DFT results

compound & space group & system & method & remark & result & lab value \\
\hline
BaLa2SnO6 & R3 & - & MACE-MPA-0 (machine-learned potential) & - & lowest q = 0 optical phonon frequency ν_opt (minus sign if imaginary) 75.09 cm^-1 & - \\
CdZn2S3 & P3m1 & +2.4% biaxial strain in the (11-20) plane & PBE0@PBE & - & calculated minimum direct band gap 3.031 eV & - \\
Ti3C & Immm & - & SevenNet-0 (machine-learned potential) & - & ΔEf -0.55 eV/atom & - \\
MoRh3Al2 & P4/mmm & - & HSE & - & ΔEf -0.95 eV/atom & - \\
PbCdSe2 & R3m & - & MS-PBEl & doubtful: it includes the strain energy of another functional's geometry & ΔEf -0.45 eV/atom & - \\
ordered Sc0.8Ga0.2N & I4/m & - & GGA-PBEsol & - & average volume per atom 10.9 Å3/atom & - \\
BaRh2Sb & R-3m & - & HSE & - & ΔEf -0.76 eV/atom & - \\
α-oxygen & - & at 3 GPa & r2SCAN+SOC & - & magnetization M 1.00 μB/atom & - \\
zinc blende magnesium telluride & - & +1% uniaxial strain along [001] & GGA-PBEsol & - & static dielectric constant κ 7.9 & unstrained MgTe (β, wurtzite, P63mc): static permittivity 6.1 \\
Au5Sn & R32 & - & vdW-DF-cx & - & average volume per atom 18.1 Å3/atom & volume 17.88 Å³/atom (diffraction) \\
Rb2VF4 & I4/mmm & +0.5% biaxial strain in the (001) plane & MACE-MPA-0+D3(BJ) (machine-learned potential) & - & average volume per atom 18.0 Å3/atom & - \\
Cu8Ga & I4/mmm & - & r²SCAN & - & ΔEf -0.04 eV/atom & - \\